## zinc-blende BP
r2SCAN results
computed bandgap: 1.44 eV
measured: band gap 2.1 eV (indirect)

## Cu$_{2}$InAlO$_{4}$ in C2/m, +0.5% strain applied along the [100] axis
PBEsol results
d$_{max}$ from Al to its first coordination shell: 1.973 Å

## Ge$_{2}$SnSiO$_{8}$ in Pmmm
SevenNet-0 (machine-learned potential) results
remark: without LO-TO splitting
highest optical phonon frequency at Γ: 866 cm-1

## ordered Ga$_{0.5}$Al$_{0.5}$N in Pmc2$_{1}$, -2% strain applied along the [010] axis
CHGNet 0.3.0 (machine-learned potential) results
strain energy per atom: 2.628 meV atom⁻¹
uniaxial tensile stress (negative in compression): -3.774 GPa

## MnP-type NiSi, under 20 GPa
PBEsol results
wavenumber of the lowest-lying optical phonon at the Brillouin zone centre (negative if imaginary): 180.4 cm-1

## rock-salt TiN in Fm-3m, -3% biaxial strain in the (001) plane
revPBE results
remark: without LO-TO splitting
highest optical phonon frequency at Γ: 585 cm-1

## Ti3AlGe2 in P63/mmc
PET-MAD-S 1.6 (machine-learned potential) results
formation enthalpy: -0.32 eV atom⁻¹

## InGaPSb in Pmm2, -1.2% equibiaxial strain in (100)
SevenNet-l3i5+D3(BJ) (machine-learned potential) results
mean atomic volume: 26.5 Å^3/atom

## GeSc2Se2Te2 in Imm2, -3.6% uniaxial strain along [001]
PBE results
mean atomic volume: 26.0 Å^3/atom

## ordered Hf$_{0.5}$Ti$_{0.5}$O$_{2}$ in Pc, +1% strain applied along the [100] axis
PBE results
remark: doubtful: the differences between the cells may be largely numerical noise or rounding
electron band mass: 2.06 mₑ

## GaAs in P6$_{3}$/mmc
PBE+D3 results
mean density of states in a window of roughly ±0.2 eV centred on E$_{F}$: 0.434 states/eV per atom
mean carrier speed at the Fermi energy: 8.200 10⁵ m/s
E − E$_{ZB}$: 318.8 meV atom⁻¹

## SrAl2ZrO6 in I-42m
r2SCAN results
computed bandgap: 3.28 eV

## B2 BeNi, +1.6% equibiaxial strain in (001)
LAK results
mean atomic volume: 9.1 Å^3/atom

## wurtzite AlSb in P63mc
PBEsol results
remark: doubtful
relative permittivity ε$_{r}$ (electronic contribution, averaged over directions): 11.71
measured: AlSb (zincblende, F-43m): electronic permittivity 9.88 (300 K)

## Pb2TiNbO6 in P4/mmm
r2SCAN+rVV10 results
mean density of states in a window of roughly ±0.2 eV centred on E$_{F}$: 0.229 states/eV per atom
spin polarisation near the Fermi level: 20.23 %
maximum spin magnetic moment on a single atom: 0.390 μB

## cubic perovskite SrHfO$_{3}$
r2SCAN results
electron band mass: 0.50 mₑ

## β-Si$_{3}$N$_{4}$, +2% equibiaxial strain in (10$\bar{1}$0)
GFN1-xTB (tight binding) results
directional harmonic mean hole mass ⟨1/m$_{h}$*⟩⁻¹: 1.691 mₑ
strain energy per atom: 9.517 meV atom⁻¹
half-trace of the in-plane stress tensor (compression negative): 6.609 GPa

## Y$_{2}$O$_{3}$ in R$\bar{3}$c
SevenNet-l3i5 (machine-learned potential) results
mean atomic volume: 15.0 Å^3/atom
measured: Y2O3 (Ia-3): volume 14.87 Å³/atom (diffraction)

## AlBN$_{2}$ in C2/m
rVV10 results
mean atomic volume: 11.4 Å^3/atom

## ScBiMn2O6 in R3, +2.4% uniaxial strain along [0001]
PBEsol results
net spin moment: 0.80 μB per atom

## Ba$_{2}$TiTaO$_{6}$ in P4/mmm
PBE results
mean density of states in a window of roughly ±0.2 eV centred on E$_{F}$: 0.237 states/eV per atom
VRH shear modulus G: 101.1 GPa
aggregate Young's modulus Y (VRH): 251.6 GPa
elastic stiffness constant C$_{11}$: 317.8 GPa
elastic stiffness constant C$_{12}$: 97.34 GPa
elastic stiffness constant C$_{13}$: 92.35 GPa

## ordered AlP$_{0.5}$As$_{0.5}$ in P3m1
LDA results
VRH shear modulus G: 42.23 GPa
aggregate Young's modulus Y (VRH): 108.2 GPa
elastic stiffness constant C$_{11}$: 144.7 GPa
elastic stiffness constant C$_{12}$: 57.72 GPa
elastic stiffness constant C$_{13}$: 42.16 GPa

## NdGa$_{3}$ in Pm$\bar{3}$m, -1.6% equibiaxial strain in (001)
PET-OMat-S (machine-learned potential) results
strain energy per atom: 2.013 meV atom⁻¹
half-trace of the in-plane stress tensor (compression negative): -0.946 GPa

## graphite (C) in P6$_{3}$/mmc
GFN1-xTB (tight binding) results
VRH shear modulus G: 109.8 GPa
aggregate Young's modulus Y (VRH): 273.9 GPa
elastic stiffness constant C$_{11}$: 1167 GPa
elastic stiffness constant C$_{12}$: 336.5 GPa
elastic stiffness constant C$_{13}$: 2.32 GPa
elastic stiffness constant C$_{33}$: 23.65 GPa
measured: shear modulus 9.7 GPa (graphite, polycrystal, 298 K, isotropic graphite, extrapolated to zero porosity), Young's modulus 1000 GPa (graphite, single crystal, whisker, tensile along whisker axis), C11 1060 GPa (graphite, velocity of sound), C12 180 GPa (graphite, 300 K), C13 15 GPa (graphite, 298 K, highly ordered pyrolytic graphite, in air), C33 36.5 GPa (graphite, 298 K, highly ordered pyrolytic graphite, in air)

## MoReS$_{4}$, atomically thin sheet, biaxially strained in plane by +0.8%
WC results
mean density of states in a window of roughly ±0.2 eV centred on E$_{F}$: 0.584 states/eV per atom

## ordered Sn$_{0.0625}$Ge$_{0.5625}$Si$_{0.375}$ in P3m1
PBE results
formation enthalpy: 0.06 eV atom⁻¹

## Li$_{5}$NCl$_{2}$ in R$\bar{3}$m
PBEsol+D3(BJ) results
mean atomic volume: 12.5 Å^3/atom

## TaMoC$_{2}$ in R$\bar{3}$m
revPBE results
computed bandgap: 0.00 eV

## ordered In$_{0.25}$Ga$_{0.75}$N in P3m1
r2SCAN results
computed minimum vertical band gap: 1.087 eV
measured: In0.25Ga0.75N (alloy, wurtzite, P63mc): band gap 2.71 eV (film, spectroscopic ellipsometry)

## Sb$_{2}$Te$_{3}$, atomically thin sheet, biaxially strained in plane by +1%
r2SCAN results
remark: without LO-TO splitting
highest optical phonon frequency at Γ: 171 cm-1

## Cu2InAlS4 in P-3m1
PBEsol results
electron band mass: 0.23 mₑ

## MgCdHgTe3 in P3m1
PBE results
electron band mass: 0.04 mₑ